P2S2Te (I4/mmm, #139) was studied in r2SCAN meta-GGA, where its volume per atom equals 20.0 Å³/atom.
Within SevenNet-l3i5 (machine-learned potential), Ta2TiMoSi4 (Pmm2, #25) (uniaxial strain ∥ [010]: -0.5%) is found to have a volume per atom of 15.6 Å³/atom.
Within rev-vdW-DF2, CrP2Se6 (R3, #146) (+3% biaxial strain parallel to (0001)) is found to have a volume per atom of 25.2 Å³/atom.
Within PET-OMAD-S (machine-learned potential), In2AsP (Imm2, #44) is found to have a volume per atom of 21.5 Å³/atom.
Hf3ZrO8 (P-42m, #111) was studied in DFT (PBEsol), where its volume per atom equals 10.9 Å³/atom.
Within EAM (force field), CoPt4 (I4/mmm) (+0.8% biaxial strain in the (001) plane) is found to have a volume per atom of 14.2 Å³/atom.
Measurements on Zn3P2 (P42/nmc) at ambient pressure find a volume of 18.59 Å³/atom (diffraction). tetragonal Zn3P2 (at 5 GPa) was studied in SevenNet-0 (machine-learned potential), where its volume per atom equals 17.7 Å³/atom.
Within DFT (PBEsol), Ta4VWMn2 (P4/mmm, #123) (+1% biaxial strain parallel to (001)) is found to have a volume per atom of 15.2 Å³/atom.
Cu5In2Sn2 (P-3m1, #164) (at 0.5 GPa) was studied in SG4, where its volume per atom equals 18.3 Å³/atom.
Within DFT (PBEsol), Ti2ZnGa3 (Cmmm, #65) is found to have a volume per atom of 14.9 Å³/atom.
ZrTi4Se10 (P-3m1, #164) (at 4 GPa) was studied in rVV10, where its volume per atom equals 21.3 Å³/atom.
AlGaSe2 (Cm, #8) was studied in SevenNet-l3i5+D3(BJ) (machine-learned potential), where its volume per atom equals 24.8 Å³/atom.
4H-SnS2 (P63mc, #186) (at 8 GPa) was studied in rev-vdW-DF2, where its volume per atom equals 19.8 Å³/atom.
TaSnSe2 (P63/mmc, #194) was studied in HSE06 hybrid DFT, where its volume per atom equals 23.3 Å³/atom.
Experiment gives Li2ZnGeS4 (Pc) a volume of 19.84 Å³/atom (296 K, diffraction). Li2ZnGeS4 (Aem2) was studied in SevenNet-l3i5+D3(BJ) (machine-learned potential), where its volume per atom equals 19.5 Å³/atom.
Ba3CaO4 (Cmmm, #65) was studied in MACE-MPA-0 (machine-learned potential), where its volume per atom equals 19.9 Å³/atom.